Relaxed structures from a DFT study of anatase TiO2 (I41/amd) with Sb on 1.56% of the Ti sites (4.6×10²⁰ cm⁻³); periodic array of neutral dopants, at the undoped r2SCAN lattice

They can include metastable forms, forms that only their symmetry keeps from distorting, and reference structures, such as a clean host or a free molecule. Many lattices were held, and may come from another functional.

A doped cell (128 O, 1 Sb and 63 Ti atoms), relaxed in r2SCAN on the undoped crystal's lattice:
192
Lattice="-7.5551 -7.5551 9.58 -7.5551 7.5551 -9.58 7.5551 -7.5551 -9.58" pbc="T T T"
O -0.001 -0.944 -15.978
Ti -1.83 -0.944 -15.5
O 1.889 -2.831 -15.16
O -1.883 -2.836 -15.146
O -1.883 0.947 -15.146
O -1.891 -0.944 -13.563
Ti -1.892 -2.853 -13.156
Ti 1.884 -2.838 -13.172
Ti -1.892 0.964 -13.156
O -3.778 -2.836 -12.758
O -0.001 -2.835 -12.762
O -3.778 0.948 -12.758
O -5.667 -2.837 -11.176
O -1.888 -2.837 -11.176
O 1.891 -2.833 -11.185
O -5.667 0.948 -11.176
O -1.888 0.948 -11.176
O -5.667 4.723 -11.184
Ti -3.778 -6.608 -10.775
Ti -0.001 -6.601 -10.782
Ti 3.778 -6.552 -10.845
Ti -3.778 -2.832 -10.769
Ti 0.002 -2.83 -10.774
Ti -3.778 0.944 -10.769
O -3.778 -4.723 -10.368
O 0.005 -4.721 -10.372
O 3.778 -4.723 -10.367
O -3.778 -0.944 -10.368
O 0.003 -0.944 -10.371
O -3.778 2.834 -10.368
O -7.547 -6.609 -8.795
O -3.778 -6.612 -8.788
O -0.008 -6.609 -8.795
O 3.778 -6.586 -8.798
O -7.555 -2.834 -8.789
O -3.778 -2.834 -8.786
O 0 -2.834 -8.789
O -7.555 0.945 -8.789
O -3.778 0.945 -8.786
O -7.547 4.72 -8.795
Ti -7.554 -4.721 -8.382
Ti -3.778 -4.722 -8.383
Ti -0.001 -4.721 -8.382
Ti 3.778 -4.687 -8.356
Ti -7.555 -0.944 -8.382
Ti -3.778 -0.944 -8.382
Ti 0 -0.944 -8.382
Ti -7.554 2.832 -8.382
Ti -3.778 2.833 -8.383
Ti -7.52 6.611 -8.409
O -5.663 -8.499 -7.975
O -1.892 -8.499 -7.975
O 1.865 -8.499 -7.967
O 5.69 -8.499 -7.967
O -5.667 -4.722 -7.976
O -1.888 -4.722 -7.976
O 1.887 -4.714 -7.97
O -5.667 -0.944 -7.979
O -1.888 -0.944 -7.979
O -5.667 2.833 -7.976
O -3.778 -8.499 -6.392
O 0.001 -8.499 -6.398
O 3.778 -8.499 -6.402
O -7.554 -4.727 -6.393
O -3.778 -4.725 -6.394
O -0.001 -4.727 -6.393
O 3.778 -4.728 -6.393
O -7.556 -0.944 -6.397
O -3.778 -0.944 -6.397
O 0.001 -0.944 -6.397
O -7.554 2.838 -6.393
O -3.778 2.836 -6.394
Ti -5.654 -8.499 -5.975
Ti -1.901 -8.499 -5.975
Ti -9.434 -4.721 -5.983
Ti -5.664 -4.724 -5.991
Ti -1.891 -4.724 -5.991
Ti 1.879 -4.721 -5.983
Ti -9.441 -0.944 -5.99
Ti -5.665 -0.944 -5.996
Ti -1.89 -0.944 -5.996
Ti -9.434 2.832 -5.983
Ti -5.664 2.835 -5.991
Ti 1.83 -8.499 -5.92
O -1.889 -10.386 -5.58
O 1.883 -10.391 -5.566
O -5.666 -6.613 -5.58
O -1.889 -6.613 -5.58
O 1.883 -6.608 -5.566
O -9.445 -2.834 -5.581
O -5.67 -2.834 -5.589
O -1.885 -2.834 -5.589
O 1.89 -2.834 -5.581
O -9.445 0.945 -5.581
O -5.67 0.945 -5.589
O -1.885 0.945 -5.589
O -5.668 -8.499 -3.999
O -1.887 -8.499 -3.999
O 1.891 -8.499 -3.983
O -9.447 -4.717 -3.992
O -5.669 -4.721 -4.003
O -1.887 -4.721 -4.003
O 1.892 -4.717 -3.992
O -9.448 -0.944 -4.002
O -5.67 -0.944 -4.007
O -1.885 -0.944 -4.007
O -9.447 2.828 -3.992
O -5.669 2.832 -4.003
Ti -1.884 -10.393 -3.592
Ti 1.892 -10.408 -3.576
Ti -5.671 -6.606 -3.592
Ti -1.884 -6.606 -3.592
Ti 1.892 -6.591 -3.576
Ti -9.45 -2.827 -3.592
Ti -5.686 -2.83 -3.609
Ti -1.869 -2.83 -3.609
Ti 1.895 -2.827 -3.592
Ti -9.45 0.938 -3.592
Ti -5.686 0.942 -3.609
Ti -1.869 0.942 -3.609
O -3.778 -10.39 -3.186
O 0.001 -10.39 -3.182
O -7.556 -6.608 -3.182
O -3.778 -6.609 -3.186
O 0.001 -6.608 -3.182
O -11.333 -2.829 -3.183
O -7.56 -2.83 -3.193
O -3.778 -2.831 -3.202
O 0.005 -2.83 -3.193
O -11.333 0.94 -3.183
O -7.56 0.941 -3.193
O -3.778 0.942 -3.202
O -1.891 -10.388 -1.605
O -5.664 -6.611 -1.605
O -1.891 -6.611 -1.605
O -9.443 -2.832 -1.604
O -5.669 -2.839 -1.619
O -1.886 -2.839 -1.619
O -13.222 0.943 -1.604
O -9.443 0.943 -1.604
O -5.669 0.95 -1.619
O -1.886 0.95 -1.619
Ti -3.778 -2.891 -1.265
Ti 0.001 -14.156 -1.202
Ti -3.778 -10.376 -1.21
Ti -0.002 -10.386 -1.194
Ti -7.553 -6.613 -1.194
Ti -3.778 -6.623 -1.21
Ti -0.002 -6.613 -1.194
Ti -11.333 -2.836 -1.195
Ti -7.556 -2.843 -1.202
Ti 0.001 -2.843 -1.202
O -0.005 -12.276 -0.792
O -3.778 -8.499 -0.793
O -0.003 -8.499 -0.791
O -7.55 -4.723 -0.792
O -3.778 -4.721 -0.787
O -0.005 -4.723 -0.792
O -11.333 -0.944 -0.789
O -7.549 -0.944 -0.792
O -3.778 -0.944 -0.783
O -0.006 -0.944 -0.792
O -3.778 -10.385 0.79
O -7.555 -6.61 0.791
O -3.778 -6.614 0.79
O -3.778 -2.857 0.782
O -11.333 -2.832 0.792
O -7.563 -2.835 0.785
Ti -3.778 -8.499 1.207
Ti -3.778 -4.757 1.224
Ti -7.556 -4.723 1.197
Ti -11.333 -0.944 1.188
Ti -7.59 -0.944 1.171
Sb -3.778 -0.944 1.197
O -1.887 -12.269 1.61
O -5.665 -8.499 1.603
O -1.89 -8.499 1.603
O -9.443 -4.722 1.604
O -5.668 -4.73 1.61
O -1.887 -4.73 1.61
O -3.778 -8.499 3.184
O -7.556 -4.717 3.187
O -3.778 -4.716 3.187
Ti -5.669 -8.499 3.59
Ti -9.446 -4.72 3.589
Ti -5.676 -4.723 3.597
O -5.665 -6.61 3.999
O -5.662 -8.499 5.578
O -9.442 -4.723 5.577
O -5.663 -4.727 5.588
Ti -5.66 -6.617 5.987
O -7.55 -6.614 6.387
